Formula & Symmetry & System & Method & Remark & Result & experiment \\
\hline
Ge3Si3C2 & P3m1 & (11-20) surface, 5.0 Å film & GGA-PBE & - & electron work function 4.69 eV & - \\
SnCdSeTe & R3m & (11-20) surface, 6.4 Å film & GGA-PBEsol & - & electron affinity (EA) 3.59 eV & - \\
Ba4TiSn3O12 & Im-3m & - & rigid-ion Morse (force field) & - & Voigt–Reuss–Hill shear modulus 91.40 GPa; VRH-averaged elastic modulus E 229.4 GPa; maximum phonon frequency at Γ (simulation cell) 747.1 cm⁻¹; Voigt-Reuss-Hill Poisson ratio ν_VRH 0.255; polycrystalline longitudinal sound velocity 6.336 km/s; v_t (polycrystal) 3.632 km/s & - \\
rhombohedral Ge2SiN4 & No. 160 & aluminum substituting for silicon (6-fold site), 1/4 substitution & GGA-PBEsol & doubtful: the moment doesn't fit the electron count, so bands are partly filled on this k-mesh & total spin moment m_s of the cell 0.866 μB; highest spin moment of any atom 0.063 μB & - \\
rhombohedral CdMgSTe & No. 160 & - & GGA-PBEsol & - & unit cell dimension a 4.308 Å; c-axis lattice parameter 21.16 Å; ρ_calc 4.341 g/cc; mean nearest-neighbour (NN) spacing 2.545 Å; closest atom–atom distance 2.432 Å & - \\
WSiC2 & P3m1 & (11-20) surface, 7.7 Å film & r2SCAN+rVV10 & - & surface energy 2.43 J m⁻² & - \\
tetragonal In3Sn intermetallic & No. 139 & - & GGA-PBE & - & ΔH_f 0.01 eV atom⁻¹ & - \\
monoclinic ordered Si0.75Ge0.25O2 & No. 5 & neutral silicon-site vacancy (site 1 of 2), 24 atoms per supercell & WC & - & total spin moment m_s of the cell 4 μB; highest spin moment of any atom 0.918 μB & - \\
gamma-aluminium hydride & - & neutral interstitial copper, 48 atoms per supercell & LDA & - & calculated largest E_g near the Fermi energy 2.071 eV; calculated energy of the lowest unoccupied state relative to the highest occupied state 0.000 eV & undoped AlH3 (R-3c): optical gap = 3.72 eV (powder, UV-vis diffuse reflectance absorption edge) \\
tetragonal PtPdSi (platinum palladium silicide) & No. 119 & neutral antisite palladium on the platinum sublattice, 24-atom supercell, elemental reference states & AM05 & doubtful: it includes the strain energy of another functional's geometry & formation energy 0.17 eV & - \\
orthorhombic niobia & No. 59 & - & GGA-PBEsol & - & V/N 13.8 Å^3/atom & Nb2O5 (C2/c): volume = 11.91 Å³/atom (diffraction) \\
AlAs & - & (110) film, about 12 Å thick, with P for the outermost As & LDA & - & electron affinity (EA) 4.43 eV & - \\
(100) tetragonal zirconium orthogermanate surface & No. 119 & 3.9 Å thin film & GGA-PBEsol & - & electron affinity (EA) 4.61 eV & - \\
Na4Ta3NbO12 & Im-3m & - & SevenNet-0 (machine-learned potential) & - & bulk modulus 190 GPa & - \\
trigonal ordered AlSe0.75S0.25 & No. 156 & neutral aluminum-site vacancy (site 2 of 4), 32-atom supercell, elemental reference states & r2SCAN+D3(BJ) & - & formation energy 2.93 eV & - \\
trigonal ordered Al0.25Ga0.75N & No. 156 & neutral gallium-site vacancy (site 2 of 3), 32 atoms per supercell & r²SCAN & - & average outward relaxation of the first-neighbor shell around the defect 0.186 Å; maximum displacement of a host atom from its unrelaxed position 0.243 Å & - \\
rhombohedral Mg4CdSeTe4 & No. 166 & antimony substituting for tellurium (next to 3 Cd and 3 Mg), 1/12 substitution & r²SCAN & - & unit cell dimension a 4.139 Å; c-axis lattice parameter 51.58 Å; mean dopant–neighbour distance over the 6 closest atoms 2.969 Å; atomic volume change ΔΩ/Ω_0 -0.161 % & - \\
Li2MnF6 & P42/mnm & neutral F vacancy (site 1 of 2), 36-atom cell & TPSS & - & total spin moment m_s of the cell 13 μB; highest spin moment of any atom 3.543 μB & - \\
orthorhombic FeCoAs2 (iron cobalt arsenide) & No. 31 & - & GGA-PBEsol & - & unit cell dimension a 3.409 Å; cell length b 5.207 Å; c-axis lattice parameter 5.814 Å; ρ_calc 8.516 g/cc; mean nearest-neighbour (NN) spacing 2.293 Å; closest atom–atom distance 2.289 Å & - \\
trigonal ZnCdSSe & No. 156 & chlorine substituting for sulfur, 1/9 substitution & BLYP+D3 & doubtful: it includes the strain energy of another functional's geometry & ΔE_sub 1.02 eV & - \\
(010) monoclinic ordered LiCl0.75Br0.25 surface & No. 12 & 7.3 Å thin film & GGA-PBE & doubtful: it includes the strain energy of another functional's geometry & surface energy 0.29 J m⁻² & - \\
(010) monoclinic GaInPAs surface & No. 8 & 10.3 Å thin film & HSE06@PBE & - & calculated VBM–CBM gap 1.67 eV & - \\
quartz-type germanium oxide & - & - & GGA-PBE & - & unit cell dimension a 5.080 Å; c-axis lattice parameter 5.762 Å; ρ_calc 4.047 g/cc; mean nearest-neighbour (NN) spacing 1.765 Å; average distance d_avg from Ge to the 4 nearest atoms 1.768 Å & a = 4.987, c = 5.652 Å (alpha-quartz type, 300 K, diffraction), density = 4.228 g/cm³ (hexagonal, α-quartz type) \\
orthorhombic caesium triiodide & No. 62 & tellurium substituting for iodine (4-fold site), x_Te = 4.17% & PBE+D3(BJ) & - & total spin moment m_s of the cell 1 μB; highest spin moment of any atom 0.356 μB & - \\
monoclinic Ga6NP2As3 & No. 8 & neutral gallium-site vacancy (site 2 of 6), 36-atom supercell, elemental reference states & GGA-PBEsol & doubtful: it includes the strain energy of another functional's geometry & formation energy 3.76 eV & - \\
tetragonal Hf2Ge (hafnium germanide) & No. 140 & neutral germanium-site vacancy, 24 atoms per supercell & r²SCAN & - & electronic density of states near the Fermi level (within about 0.4 eV) 0.458 states/eV per atom & - \\
rhombohedral nickel monoaluminide & No. 166 & - & GGA-PBE & - & electronic density of states near the Fermi level (within about 0.4 eV) 0.441 states/eV per atom; Drude ħω_p (rms average over x, y and z) 7.173 eV; Drude ħω_p (ab-plane component) 7.194 eV; Drude plasma frequency for light polarized along c 7.129 eV; direction-averaged resistivity scaling figure of merit (ρ_0λ) 7.342 10⁻¹⁶ Ω m²; basal-plane ρλ 7.297 10⁻¹⁶ Ω m² & - \\
(100) monoclinic NbTiGe2Si2 surface & No. 5 & 8.6 Å thin film & GGA-PBEsol & doubtful: it includes the strain energy of another functional's geometry & surface energy 1.88 J m⁻² & - \\
hexagonal ordered Sc0.625Al0.375N & No. 187 & - & r²SCAN & - & unit cell dimension a 3.597 Å; c-axis lattice parameter 17.41 Å & - \\
trigonal Zn3MgS3Te & No. 156 & iodine substituting for tellurium, 1/4 substitution & GGA-PBE & doubtful: it includes the strain energy of another functional's geometry & ΔE_sub 0.94 eV & - \\
monoclinic Zn3Ga2AlIn3O12 & No. 8 & - & GGA-PBE & - & ΔE_mix vs. R3m InGaZnO4 and R3m InAlZnO4 -1.630 meV per atom & - \\
rhombohedral InGaAl2O6 (indium gallium aluminum oxide) & No. 146 & - & r²SCAN & - & calculated VBM–CBM gap 3.53 eV & - \\